First-principles data

Crystal & Symmetry & System & Functional & Result & observed \\
\hline
rhombohedral Al$_{4}$PSb$_{3}$ & R3m, no. 160 & - & DFT (r2SCAN) & ρ 3.855 g/cm^3; average nearest-neighbor distance 2.556 Å; unit-cell parameter a 4.246 Å; unit cell dimension c 41.72 Å; average Sb-site bond length (4 nearest neighbors) 2.641 Å & - \\
antifluorite rubidium sulfide & - & - & r2SCAN+rVV10 & cell volume per atom 38 A^3/atom & volume = 37.31 Å³/atom (diffraction) \\
orthorhombic WTiC & Cmmm, no. 65 & - & r2SCAN+SOC & DOS within ~0.2 eV of E$_{F}$ 0.463 states/eV per atom; ħω_p (directional average) 4.266 eV; orientationally averaged ρλ figure of merit 12.46 10⁻¹⁶ Ω m² & - \\
zinc blende aluminum arsenide & - & +3% strain along the [110] axis, no transverse cell relaxation & HSE06@PBE & calculated band gap 1.9 eV & unstrained AlAs (zincblende, F-43m): band gap = 2.15 eV (300 K, indirect, excitonic gap, photoluminescence) \\